First-principles data

compound & symmetry & case & experiment & theory & result \\
\hline
GaIr2Mn & P4/mmm & on the lattice of Ir2ZnGa & - & optB86b-vdW & electronic DOS in a window of about ±0.2 eV centered on the Fermi energy 0.669 states/eV per atom; average Fermi velocity 2.795 10⁵ m/s; spin polarization near EF 87.44 %; largest atomic spin magnetic moment 3.456 μB \\
Co4Fe3Ga & P4/mmm & - & - & HSE06 & electronic DOS in a window of about ±0.2 eV centered on the Fermi energy 0.228 states/eV per atom; spin polarization near EF -0.60 %; largest atomic spin magnetic moment 3.232 μB \\
L12 Fe3Ge & - & - & ordered moment 2.2 μB (for Fe, by magnetisation measurements) & r2SCAN & electronic DOS in a window of about ±0.2 eV centered on the Fermi energy 0.392 states/eV per atom; average Fermi velocity 5.318 10⁵ m/s; spin polarization near EF 8.71 %; largest atomic spin magnetic moment 2.745 μB \\
β-MnNi & - & - & - & GW (G0W0 from PBE) & electronic DOS in a window of about ±0.2 eV centered on the Fermi energy 0.660 states/eV per atom; spin polarization near EF -42.93 % \\